How well do first-principles methods describe HfTe3 (P21/m)?

Bulk modulus: experiment: 45.3 GPa (295 K, high-pressure synchrotron powder diffraction) | calculated: r2SCAN+D3(BJ) 37.14 GPa; r2SCAN+rVV10 35 GPa; rVV10 36.88 GPa; DFT (LDA) 44 GPa; r2SCAN+D4 31 GPa